Simulation summary

When Te (P3121) is measured, the bulk modulus is 19.4 GPa (trigonal chain structure, high-pressure x-ray diffraction). r2SCAN+rVV10, Reuss's bound at 300 K gives trigonal Te [P3121] a Reuss-averaged bulk modulus BR at 300 K (r2SCAN+vdW) of 17.3 GPa.
r2SCAN+rVV10, Reuss's bound at 300 K predicts that Er₄Sb₃ [I4̄3d] has a Reuss-averaged bulk modulus BR at 300 K (r2SCAN+vdW) of 73.8 GPa.
r2SCAN+rVV10, Reuss's bound at 300 K predicts that bismuth antimonide (BiSb) [R3m] has a Reuss-averaged bulk modulus BR at 300 K (r2SCAN+vdW) of 30.6 GPa.
r2SCAN+rVV10, Reuss's bound at 300 K predicts that La₃AlO [Pm3̄m] has a Reuss-averaged bulk modulus BR at 300 K (r2SCAN+vdW) of 69.8 GPa.
r2SCAN+rVV10, Reuss's bound at 300 K predicts that AgIn3As2S2 [P-4m2] has a Reuss-averaged bulk modulus BR at 300 K (r2SCAN+vdW) of 59.5 GPa.